When the Y-Al compound YAl2 in Fd-3m is calculated with PBE, the density of states within about 0.2 eV of the Fermi level is 0.590 states/eV per atom. When the barium zirconium oxide BaZrO3 in I4/mcm is calculated with WC (remark: doubtful), the hole mass (harmonic mean over directions) is 1.276 m_e. We ran EAM (force field) on the Mo-Ag compound MoAg in Pm-3m (remark: without LO-TO splitting) and found that its highest zone-center phonon frequency is 194 cm⁻¹. We ran PET-OMAD-S (machine-learned potential) on the titanium antimonide TiSb in P63/mmc (from an initial WZ structure) and found that its formation energy is -0.11 eV per atom. Experimentally, TiSb (P63/mmc) has a formation enthalpy of -140.6 kJ/mol (combustion calorimetry). When the tungsten titanium silicide WTiSi4 in Cmme is calculated with SCAN (remark: doubtful: it includes the strain energy of another functional's geometry), the formation energy is -0.32 eV per atom. We ran r2SCAN on the sodium cobalt tin oxide Na2CoSnO4 in C2/m (-2% biaxial strain parallel to (001)) and found that its volume is 11.0 Å³ per atom. We ran r2SCAN on Mn2BiCl in P-6m2 and found that its net magnetic moment is 0.00 μB per atom. When ordered CuIn0.5Ga0.5O2 in Pnnm (+2% biaxial strain parallel to (100)) is calculated with PBE, the energy relative to the unstrained cell is 8.335 meV/atom and the mean in-plane stress, positive in tension is 5.308 GPa. We ran PBE on the platinum tin molybdenum sulfide PtSnMoS6 in P3m1 and found that its calculated band gap is 0.00 eV. When the strontium zinc molybdenum oxide Sr2ZnMoO6 in Fm-3m (at 5 GPa) is calculated with HSE06@PBE, the calculated smallest direct gap is 4.154 eV. When the rubidium potassium manganese oxide Rb3K2Mn3O6 in I-42d is calculated with PBE+U, the formation energy is -1.63 eV per atom. When the lanthanum bismuth aluminum oxide LaBiAl2O6 in P42/mcm (at 8 GPa) is calculated with PBEsol, the mean electron effective mass is 0.45 electron masses. We ran SevenNet-l3i5 (machine-learned potential) on NiAs-type MoN in P63/mmc (-0.8% biaxial strain parallel to (11-20)) and found that its energy relative to the unstrained cell is 2.387 meV/atom and its mean in-plane stress, positive in tension is -4.671 GPa. When ordered Mg0.375Zn0.25Cd0.375S in Pm is calculated with rSCAN (remark: doubtful: it includes the strain energy of another functional's geometry), the formation energy is -1.15 eV per atom. When the cesium zinc chloride Cs4ZnCl6 in Im-3m (at 4.5 GPa) is calculated with TPSS, the calculated band gap is 4.50 eV. When the tungsten phosphide WP in P-6m2 (at 10 GPa) is calculated with MACE-MPA-0 (machine-learned potential), the volume is 14.0 Å³ per atom. Experimentally, WP (Pnma) at ambient pressure has a volume of 14.39 Å³/atom (diffraction). We ran PET-OMat-S (machine-learned potential) on the nickel aluminum silicide Ni7Al2Si2 in P-6m2 and found that its formation energy is -0.47 eV per atom. When ordered W0.5Mo0.5S3 in P4/mmm is calculated with PBE, the density of states within about 0.2 eV of the Fermi level is 0.662 states/eV per atom. We ran LDA on ordered Mg0.2Cd0.2Zn0.6O in R3m (-1.5% biaxial strain parallel to (10-10)) and found that its calculated band gap is 0.38 eV. We ran MACE-MPA-0 (machine-learned potential) on the lead niobium zirconium oxide Pb2NbZrO6 in Fm-3m and found that its shear modulus (Hill average) is 44.51 GPa, its Young's modulus (Hill average) is 122.0 GPa, its elastic constant C11 is 264.8 GPa, its elastic constant C12 is 103.8 GPa, its elastic constant C44 is 29.26 GPa and its Poisson's ratio (Hill average) is 0.371. We ran LDA on AuTeI in P21/c (+3% (010) biaxial strain, out-of-plane dimension fixed) (remark: doubtful: it includes the strain energy of another functional's geometry) and found that its energy relative to the unstrained cell is 17.29 meV/atom. When the Co-Pt-Pd compound Co2PtPd in Pmmm (ferromagnetic (001) sheets with alternating magnetization) is calculated with PBE, the net magnetic moment is 0.00 μB per atom. We ran rigid-ion Morse (force field) on CoAl2O4 in Fd-3m (remark: not the ground state) and found that its volume is 9.4 Å³ per atom. We ran PBEsol on KAsO2 in R-3m and found that its calculated smallest direct gap is 1.712 eV.